Calculated properties

At the TM level, orthorhombic CdZnSSe [Pmm2] shows a calculated smallest direct gap of 1.190 eV. As measured, Cd0.5Zn0.5S0.5Se0.5 (wurtzite, P63mc) has a band gap of 2.43 eV (film, 300 K, optical transmission).

At the SCAN+rVV10 level, C22H32O4 [P-1] shows a calculated smallest direct gap of 3.084 eV.